DFT results

Zn₃MgC₄N₈ in C2, monoclinic; DFT (PBEsol); atomic volume 13.2 Å3/atom
CaNb2O6 in C2/m; HSE06 hybrid DFT (remark: doubtful: the cells may differ in a second way, such as a distortion that only some of them made, so their differences needn't come from the stated change); atomic volume 13.8 Å3/atom; vs measured: CaNb2O6 (Pbcn): volume 12.41 Å³/atom (diffraction)